Calculated properties

Calculations on a molybdenum dopant on a titanium site (MoTi) in Ti$_{3}$Sn$_{2}$O$_{10}$ (space group Cmm2, orthorhombic) with the study of a defect in HSE06 (with r2SCAN's lattice and size correction) yield a donor level below the CBM (HSE06) of 0.49 eV and a HSE06 trap depth of the deepest defect level, relative to the nearest band edge of 1.23 eV.

Calculations on Hf3GaC (space group Cmcm) with r²SCAN yield a magnetic moment per atom of 0.00 μB/atom.

With r2SCAN+rVV10, we obtain for Ti3NiZn2 (space group P4mm) a G of 68 GPa and a Young modulus of 176 GPa.

Calculations on Mg5CdS6 (space group P31m) with r2SCAN+rVV10 yield a G of 20 GPa and a Young modulus of 53 GPa.

With r²SCAN, we obtain for V2Ga5 (space group P4/mbm) a formation energy from the elements of -0.30 eV per atom. Experiment gives V2Ga5 (P4/mbm) a formation enthalpy of -116 kJ/mol (powder, 298 K, direct synthesis calorimetry).

Calculations on AgHg$_{2}$AlS$_{4}$ (space group I-42m, tetragonal) with DD-r2SCANH with spin-orbit coupling yield a calculated electronic band gap of 1.73 eV.

With r²SCAN, we obtain for a (1 0 0)-oriented La$_{3}$Lu$_{2}$Ga$_{3}$O$_{12}$ garnet surface (remark: may be polar) a surface energy of 1.84 J m-2.

With a calculation of effective masses (r2SCAN on HSE06's structure, without spin-orbit coupling), we obtain for Mg$_{2}$AlSbN$_{4}$ (space group Pmn2$_{1}$, orthorhombic) a splitting between the top two valence bands at the VBM of 0.11 eV.

Calculations on the (010) surface of Cu2ZnIn2S5 (space group Cm) with RPBE (remark: on (010), next to In and S) yield an E$_{ads}$(dissociated H$_{2}$, adjacent fragments, RPBE) of 0.06 eV.

With HSE, we obtain for CuInSeS (space group Cc) a formation energy from the elements of -0.61 eV per atom.

With r²SCAN, we obtain for Fe$_{3}$GaSi$_{2}$ (space group P2$_{1}$2$_{1}$2$_{1}$, orthorhombic) a volume per atom of 11.6 A^3/atom.

Calculations on a phosphorus dopant on an oxygen site (PO) in CaC2-type BaO$_{2}$ with the study of a defect (r2SCAN, against HSE06's band edges) yield a formation energy of the defect with the Fermi level at mid-gap, under growth conditions that favour it of 9.70 eV.